{"compound": "YZrZn2", "space_group": "Fm-3m, No. 225", "method": "WC", "N(E) within ~0.2 eV of E_F [states/eV per atom]": 1.075, "⟨v_F⟩ [10⁵ m/s]": 2.416}
{"compound": "Sc2Ru3Ni", "space_group": "R-3m, No. 166", "method": "optB88-vdW", "N(E) within ~0.2 eV of E_F [states/eV per atom]": 0.716}
{"compound": "Ca2RhPt3", "space_group": "R-3m, No. 166", "system": "strained +4.5% in shear between [1-100] and [0001]", "method": "WC", "N(E) within ~0.2 eV of E_F [states/eV per atom]": 0.427}
{"compound": "Ti2CuAl3", "space_group": "R-3m, No. 166", "method": "r²SCAN", "N(E) within ~0.2 eV of E_F [states/eV per atom]": 0.451, "spin polarisation in the vicinity of the Fermi level [%]": -38.89, "maximum local spin moment [Bohr magnetons]": 0.807}
{"compound": "Ru2ZnAl3", "space_group": "Cmmm, No. 65", "method": "r²SCAN", "N(E) within ~0.2 eV of E_F [states/eV per atom]": 0.326}
{"compound": "AlCu3", "space_group": "Pmmm, No. 47", "method": "LDA", "N(E) within ~0.2 eV of E_F [states/eV per atom]": 0.277, "⟨v_F⟩ [10⁵ m/s]": 10.56}
{"compound": "La2CoRh2Ni", "space_group": "C2/m, No. 12", "method": "PBEsol", "N(E) within ~0.2 eV of E_F [states/eV per atom]": 0.777}
{"compound": "Ta2MoCB2", "space_group": "Pm, No. 6", "method": "r²SCAN", "N(E) within ~0.2 eV of E_F [states/eV per atom]": 0.323, "isotropically averaged Drude plasma energy [eV]": 3.101, "mean ρ_0 × λ over crystal directions [10⁻¹⁶ Ω m²]": 21.30}
{"compound": "CaCu3B", "space_group": "P4mm, No. 99", "system": "in the unit cell of CaPd3B", "method": "r2SCAN+rVV10", "N(E) within ~0.2 eV of E_F [states/eV per atom]": 0.374}
{"compound": "NbMo2Si6", "space_group": "C222, No. 21", "system": "+2% (001) biaxial strain, out-of-plane dimension fixed", "method": "r2SCAN+rVV10", "N(E) within ~0.2 eV of E_F [states/eV per atom]": 0.272, "strain energy per atom [meV atom⁻¹]": 15.84, "mean in-plane normal stress in the tension-positive convention [GPa]": 8.780}
{"compound": "Mg2Sc6O", "space_group": "Fm-3m, No. 225", "method": "mBEEF", "N(E) within ~0.2 eV of E_F [states/eV per atom]": 0.944}
{"compound": "SrPd2Al3", "space_group": "P6/mmm, No. 191", "method": "HSE06", "N(E) within ~0.2 eV of E_F [states/eV per atom]": 0.498, "VRH shear modulus G [GPa]": 45.68, "E_Hill [GPa]": 117.7, "elastic constant C11 [GPa]": 140.0, "elastic constant C12 [GPa]": 47.04, "elastic constant C13 [GPa]": 76.15}
{"compound": "Y3GaSe2", "space_group": "Immm, No. 71", "system": "+2% (001) biaxial strain", "method": "LDA", "N(E) within ~0.2 eV of E_F [states/eV per atom]": 0.272}
{"compound": "La4SnSe3", "space_group": "I4/mmm, No. 139", "system": "+0.8% strain applied along the [100] axis", "method": "optB88-vdW", "N(E) within ~0.2 eV of E_F [states/eV per atom]": 0.496}
{"compound": "CuNiCo4", "space_group": "F-43m, No. 216", "system": "in the unit cell of TiNiCo4", "method": "r²SCAN", "N(E) within ~0.2 eV of E_F [states/eV per atom]": 0.894, "spin polarisation in the vicinity of the Fermi level [%]": -69.71, "maximum local spin moment [Bohr magnetons]": 2.025}
{"compound": "TiRuNiAl", "space_group": "F-43m, No. 216", "system": "in the unit cell of TiFeNiAl", "method": "PBEsol+SOC", "N(E) within ~0.2 eV of E_F [states/eV per atom]": 0.704, "maximum local spin moment [Bohr magnetons]": 0.000}
{"compound": "CuGaSn", "space_group": "F-43m", "system": "on the lattice of NiGaSn", "method": "rSCAN", "N(E) within ~0.2 eV of E_F [states/eV per atom]": 0.296, "⟨v_F⟩ [10⁵ m/s]": 11.90}
{"compound": "BaPdPbSi2", "space_group": "I4mm, No. 107", "method": "PBEsol", "N(E) within ~0.2 eV of E_F [states/eV per atom]": 0.371, "VRH shear modulus G [GPa]": 35.43, "E_Hill [GPa]": 91.64, "elastic constant C11 [GPa]": 119.3, "elastic constant C12 [GPa]": 55.78, "elastic constant C13 [GPa]": 50.37}
{"compound": "SrAg2In", "space_group": "F-43m, No. 216", "method": "rSCAN", "N(E) within ~0.2 eV of E_F [states/eV per atom]": 0.590}
{"compound": "BaZn2GaSi", "space_group": "I4mm, No. 107", "method": "PBEsol", "N(E) within ~0.2 eV of E_F [states/eV per atom]": 0.323}
{"compound": "NbW2Ir3", "space_group": "P4/mmm, No. 123", "method": "r2SCAN+SOC", "N(E) within ~0.2 eV of E_F [states/eV per atom]": 0.582}
{"compound": "SrMg2Pt", "space_group": "R3m, No. 160", "method": "r²SCAN", "N(E) within ~0.2 eV of E_F [states/eV per atom]": 0.533, "⟨v_F⟩ [10⁵ m/s]": 6.020, "isotropically averaged Drude plasma energy [eV]": 4.966, "basal-plane Drude plasma energy ħω_p [eV]": 5.425, "free-carrier plasma energy in the c direction [eV]": 3.890, "mean ρ_0 × λ over crystal directions [10⁻¹⁶ Ω m²]": 14.60}
{"compound": "Ta2NbWC3", "space_group": "R3m, No. 160", "method": "PBEsol", "N(E) within ~0.2 eV of E_F [states/eV per atom]": 0.353, "VRH shear modulus G [GPa]": 160.0, "E_Hill [GPa]": 409.4, "elastic constant C11 [GPa]": 535.8, "elastic constant C12 [GPa]": 172.3, "elastic constant C13 [GPa]": 211.1}
{"compound": "YNi4Sn", "space_group": "Cmmm", "method": "MS1", "N(E) within ~0.2 eV of E_F [states/eV per atom]": 0.727}
{"compound": "In", "space_group": "Im-3m, No. 229", "measured": "In (I4/mmm): plasma energy = 10.9 eV (unrestricted Drude plus two-Lorentz fit)", "method": "OFR2", "N(E) within ~0.2 eV of E_F [states/eV per atom]": 0.459, "⟨v_F⟩ [10⁵ m/s]": 15.18, "isotropically averaged Drude plasma energy [eV]": 10.59, "mean ρ_0 × λ over crystal directions [10⁻¹⁶ Ω m²]": 6.844}
{"compound": "RbLiZnF6", "space_group": "P312", "system": "-0.75% uniaxial strain along [0001]", "method": "LDA", "remark": "doubtful: the average over energy may be far from the value at the Fermi level itself, and can even change the other way", "N(E) within ~0.2 eV of E_F [states/eV per atom]": 1.234}
{"compound": "Y2Cu3Zn", "space_group": "Cm", "method": "optPBE-vdW", "N(E) within ~0.2 eV of E_F [states/eV per atom]": 0.681}
{"compound": "YHf2N3", "space_group": "P-3m1, No. 164", "method": "HISS", "N(E) within ~0.2 eV of E_F [states/eV per atom]": 0.193}
{"compound": "Nb6InSn", "space_group": "Pm-3, No. 200", "system": "-2% strain applied along the [001] axis", "method": "r²SCAN", "N(E) within ~0.2 eV of E_F [states/eV per atom]": 1.332, "σ (uniaxial, tension positive) [GPa]": -3.198}
{"compound": "Ta2Fe3Mn", "space_group": "R-3m", "method": "HSE06", "N(E) within ~0.2 eV of E_F [states/eV per atom]": 0.468, "spin polarisation in the vicinity of the Fermi level [%]": 61.14, "maximum local spin moment [Bohr magnetons]": 3.357}
{"compound": "MoPAs", "space_group": "C2/m, No. 12", "method": "r²SCAN", "N(E) within ~0.2 eV of E_F [states/eV per atom]": 0.230}
{"compound": "In2Al2N3P", "space_group": "Pmm2, No. 25", "method": "AM05", "N(E) within ~0.2 eV of E_F [states/eV per atom]": 0.077}